Experiment gives WN (P-6m2) a volume of 10.23 Å³/atom (diffraction). Within MACE-MPA-0 (machine-learned potential), WN in No. 186 is found to have a volume of 12.0 Å³/atom.

Within PBEsol, RbLiF2 in C2/c (+2% uniaxial strain along [100]) is found to have a longest distance from Li to its first shell of neighbours of 1.879 Å and a mean transverse strain of -0.513 %.

Experimentally, SrGeO3 (C2/c) at ambient pressure has a volume of 15.91 Å³/atom (293 K, diffraction). Within rigid-ion Morse (force field), SrGeO₃ in No. 155 (at 10 GPa) is found to have a volume of 11.8 Å³/atom.

Li₂TaNbO₆ in No. 148 (at 6 GPa) was studied in PBE, where its mean electron effective mass equals 0.64 m_e.

Within PBE, CrSe in P63mc is found to have a net magnetic moment of 2.00 μB/atom.

Within rev-vdW-DF2, SnGe3Cl8 in P-6m2 is found to have a formation energy of -0.83 eV/atom.

Within PBEsol, Li₄TaCo₃O₈ in No. 166 (ε = -4.5% along [0001], all other strain components zero) is found to have a calculated band gap of 0.00 eV.

NbRu₃O₈ in No. 65 (-1% isotropic strain within the (100) plane) was studied in GFN1-xTB (tight binding), where its volume equals 10.5 Å³/atom.

Hf₂ZrSe₄Te₂ in No. 156 was studied in r2SCAN+D3(BJ), where its volume equals 26.9 Å³/atom.

InGa₃Te₂Se₂ in No. 156 (-4.5% isotropic strain within the (0001) plane) was studied in HSE06+D3(BJ) (remark: doubtful: the step to a band edge, which was taken from another method's bands, may not hold here), where its calculated smallest direct gap equals 0.715 eV.

Within r2SCAN, Ti2Pd3 in Cmcm (+1.2% shear strain between [010] and [001]) is found to have a density of states within about 0.2 eV of the Fermi level of 0.678 states/eV per atom.

Within r2SCAN, ordered Cd₀.₆₂₅Hg₀.₃₇₅Te in No. 6 (Pm site ordering, fraction of unlike pairs = 46%) is found to have a volume of 35.4 Å³/atom.

SrSn2Si2 in P-3m1 (+0.75% uniaxial strain along [0001]) was studied in PBE, where its volume equals 27.5 Å³/atom.

Experimentally, unstrained GaAs (zincblende, F-43m) has a band gap of 1.4 eV. zinc-blende GaAs (in the unit cell of AlAs) was studied in HSE06@PBE, where its calculated band gap equals 1.19 eV.

Within TPSS, tetragonal PbTiO₃ (-1.5% biaxial (110) strain at constant perpendicular cell length) is found to have a calculated smallest direct gap of 2.148 eV.

Within LAK, LaSbIn2O6 in P-3m1 (at 6 GPa) is found to have a calculated smallest direct gap of 2.775 eV.

In₃B₂AlSb₆ in No. 21 was studied in PBE+D3, where its calculated band gap equals 0.00 eV.

Within PET-MAD-S 1.6 (machine-learned potential), SnGe₂Se₃ in No. 164 is found to have a volume of 24.0 Å³/atom.

Measurements on Ti (P63/mmc) find a Young's modulus of 120 GPa (typical value). Measurements on Ti (α (hcp), P63/mmc) find a shear modulus of 45.6 GPa (293 K). Within r2SCAN, fcc Ti is found to have a density of states within about 0.2 eV of the Fermi level of 1.561 states/eV per atom, a mean Fermi velocity of 3.489 10⁵ m/s, a shear modulus (Hill average) of 39.22 GPa, a Young's modulus (Hill average) of 105.3 GPa, an elastic constant C11 of 135.1 GPa and an elastic constant C12 of 99.92 GPa.

In the lab, HfSn (P213) shows a volume of 21.88 Å³/atom (diffraction). HfSn in R-3m was studied in PBEsol, where its volume equals 21.6 Å³/atom.

Sc3Al2N5 in Immm (+1.5% shear strain between [100] and [001]) was studied in PET-OMat-S (machine-learned potential), where its energy relative to the unstrained cell equals 0.700 meV/atom and its shear stress equals 1.450 GPa.

Experimentally, unstrained KSrCO3F (P-6m2) has a = 5.26, c = 4.696 Å. KSrCO3F in P-6m2 (+2% biaxial strain in the (11-20) plane) was studied in PBE, where its lattice constant a equals 5.391 Å, its lattice constant c equals 4.862 Å, its density equals 2.839 g/cm³, its mean distance to the nearest neighbour equals 1.868 Å, its shortest distance from C to its first shell of neighbours equals 1.302 Å and its longest distance from C to its first shell of neighbours equals 1.307 Å.

Within r2SCAN+D3(BJ)-ATM, an ultrathin sheet of NaNbCl₆ (in-plane strain: +1.5%, biaxial) is found to have an energy relative to the unstrained cell of 0.737 meV/atom and a mean in-plane stress, positive in tension of 0.277 N/m.

MoVTe2Se2 in P3m1 (+1.5% biaxial strain in the (0001) plane) was studied in rev-vdW-DF2, where its density of states within about 0.2 eV of the Fermi level equals 0.299 states/eV per atom, its spin polarisation near the Fermi level equals -45.50 %, its largest spin moment on one atom equals 0.790 μB, its energy relative to the unstrained cell equals 5.011 meV/atom and its mean in-plane stress, positive in tension equals 2.274 GPa.

ScIn3B2N6 in Cm was studied in PBEsol, where its mean electron effective mass equals 0.19 m_e.

Hf₂NbN₃ in No. 164 (in the unit cell of Hf₂ZrN₃) was studied in PW91, where its density of states within about 0.2 eV of the Fermi level equals 0.336 states/eV per atom.

Within GLLB-SC, cotunnite-type SrH₂ in No. 62 is found to have a mean electron effective mass of 0.65 m_e.

Pd₈Pb₃Si in No. 187 was studied in r2SCAN, where its volume equals 17.3 Å³/atom.

TaRu₁₁ in No. 155 was studied in PET-MAD-S 1.6 (machine-learned potential), where its shear modulus (Hill average) equals 132.6 GPa, its Young's modulus (Hill average) equals 338.7 GPa, its elastic constant C11 equals 430.5 GPa, its elastic constant C12 equals 178.0 GPa, its elastic constant C13 equals 138.1 GPa and its elastic constant C33 equals 514.8 GPa.

Within PBEsol, MgV₂O₆ in No. 12 (-1.6% [100] uniaxial strain) is found to have a hole mass (harmonic mean over directions) of 4.031 m_e, an energy relative to the unstrained cell of 0.385 meV/atom and a uniaxial stress, positive in tension of -0.373 GPa.

ordered HgSe₀.₅Te₀.₅ in No. 156 (+3% [112̄0] uniaxial strain) was studied in rev-vdW-DF2 (remark: without LO-TO splitting), where its highest zone-center phonon frequency equals 152 cm-1.

In the lab, Cu2ZnGeSe4 (I-42m) shows a volume of 21.73 Å³/atom (diffraction). stannite Cu₂ZnGeSe₄ was studied in PBEsol, where its volume equals 21.5 Å³/atom.